Computed values

Task: estimate the SCAN result for a (100)-oriented film of CsCNS (≈8-Å-thick layer).
Answer: electron affinity 1.0 eV

Task: estimate the vdW-DF-cx result for trigonal SrCd2PSb (space group P3m1).
Answer: average volume per atom 27 Å3/atom

Task: estimate the rev-vdW-DF2 result for Zr_Sn in a sheet of tin selenide SnSe2 (sublattice concentration 1/12).
Answer: substitution energy E_sub -2.6 eV

As measured, CdCO3 (R-3c) has a = 4.92, c = 16.295 Å (powder XRD) and a density of 4.96 g/cm³ (otavite, synthetic).
Q: What does DFT-r2SCAN give for otavite (CdCO3) (space group R-3c)?
A: The lattice constant a is 4.963 Å, the c-axis length is 16.29 Å, the D_calc is 4.944 g/cm^3, the avg. NN distance rNN is 1.494 Å and the average nearest-neighbor distance around Cd (CN = 6) is 2.305 Å.

Q: What does DFT-PBE give for trigonal cobalt nickel silicide Co2NiSi6(11-20) (space group P-3m1) (5.7 Å slab)?
A: The E_vac − EF is 4.8 eV.

Q: What does PBE+D3(BJ) give for a sheet of InGaSSe (space group P63mc) (4 layers) (remark: doubtful)?
A: The ionization energy is 5.7 eV.

Task: estimate the DFT-PBE result for the (100) surface of Sc4InN5 (space group C2/m) (13.8 Å film) (remark: doubtful: it includes the strain energy of another functional's geometry).
Answer: surface formation energy 3.1 J/m2

Q: What does DFT-PBE give for neutral Ni_Pd in rhombohedral Pd-Ni compound PdNi (space group R-3m) (32-atom simulation cell)?
A: The electronic DOS in a window of about ±0.4 eV centered on the Fermi energy is 1.504 states/eV per atom, the near-EF spin polarization is -64.58 %, the total spin moment per cell is 17.11 Bohr magnetons and the maximum site-projected spin moment is 0.818 Bohr magnetons.

Q: What does MACE-MPA-0+D3(BJ) (machine-learned potential) give for neutral Se_W in hexagonal tungsten molybdenum selenide WMoSe4 (space group P-6m2) (24 atoms per supercell, pure elements as reference)?
A: The defect formation enthalpy ΔHf is 3.6 eV.

Q: What does PBE+D3(BJ) give for neutral V_Se in hexagonal ZrSSe (space group P-6m2) (24-atom simulation cell)?
A: The mean outward relaxation of the nearest neighbours around the defect is 0.232 Å and the maximum host-atom displacement is 0.528 Å.

Task: estimate the DFT-PBEsol result for Al_Ni in cubic Mo-Ru-Ni compound Mo6RuNi (space group Pm-3) (sublattice concentration 1/4).
Answer: lattice constant a 4.892 Å, mean dopant-site bond length (CN = 12) 2.752 Å and lattice volume change on a per-atom basis 0.608 %

Task: estimate the PW91 result for tetragonal yttrium scandium nitride YScN2(110) (space group P4/mmm) (9.4 Å slab).
Answer: ionization energy 3.1 eV